* NiAs-type MgSe: r2SCAN average volume per atom 20 Å³/atom
* chalcopyrite ZnSiAs2: vdW-DF-cx average volume per atom 22 Å³/atom
* chalcopyrite AlCuS2 [I-42d, No. 122], -3% biaxial strain in the (110) plane: HSE06 average volume per atom 18 Å³/atom [lab value: unstrained AlCuS2 (I-42d): volume = 18.57 Å³/atom (diffraction)]
* Sr2MgMoO6 [Fm-3m]: PBEsol average volume per atom 12 Å³/atom [lab value: Sr2MgMoO6 (P-1): volume = 12.27 Å³/atom (diffraction)]
* Ga6Sc2HfLa3 [Cmmm, No. 65]: vdW-DF2 average volume per atom 24 Å³/atom
* AlGa6AsSb6 [Imm2, No. 44]: r2SCAN average volume per atom 28 Å³/atom
* CGeSi3 [R3m]: HSE06 average volume per atom 16 Å³/atom
* Al2SrSi2O8 [P-3, No. 147]: PET-OMAD-S (machine-learned potential) average volume per atom 14 Å³/atom
* Ga2Al3N5 [I4/mmm]: PET-OMAD-S (machine-learned potential) average volume per atom 9 Å³/atom
* CaMnCr4Se8 [F-43m], -1% uniaxial strain along [111]: HSE06 average volume per atom 23 Å³/atom
* perovskite MgKF3 [Pm-3m, No. 221]: LDA average volume per atom 12 Å³/atom [lab value: volume = 12.70 Å³/atom (diffraction)]
* TiZrSi2 [C2/m]: r2SCAN average volume per atom 16 Å³/atom
* hexagonal LiO [P63/mmc]: r2SCAN average volume per atom 8 Å³/atom [lab value: volume = 8.47 Å³/atom (diffraction)]
* MgCd3S2Te2 [R3m, No. 160]: PBEsol average volume per atom 29 Å³/atom
* TaCu [Cmcm]: HSE06 average volume per atom 15 Å³/atom
* AgYTe2 [P-3m1, No. 164]: WC average volume per atom 27 Å³/atom
* SnGa2MgN4 [I-42m, No. 121]: LDA average volume per atom 12 Å³/atom
* RhLiRb2Br6 [P-3m1, No. 164], +2% uniaxial strain along [11-20]: PBEsol average volume per atom 30 Å³/atom
* Ti4GeC2S [P-6m2, No. 187]: rev-vdW-DF2 average volume per atom 13 Å³/atom
* Pd3Zn [Pm-3m]: r2SCAN average volume per atom 15 Å³/atom
* SnCu2Rh [C2/m, No. 12]: MACE-MPA-0 (machine-learned potential) average volume per atom 15 Å³/atom
* PtRh2LaB [P4/mmm, No. 123]: SCAN average volume per atom 16 Å³/atom
* GaAl2N2P [Cm]: PET-OMat-S (machine-learned potential) average volume per atom 14 Å³/atom
* GaInNa2Se4 [I-4, No. 82]: PET-OMat-S (machine-learned potential) average volume per atom 30 Å³/atom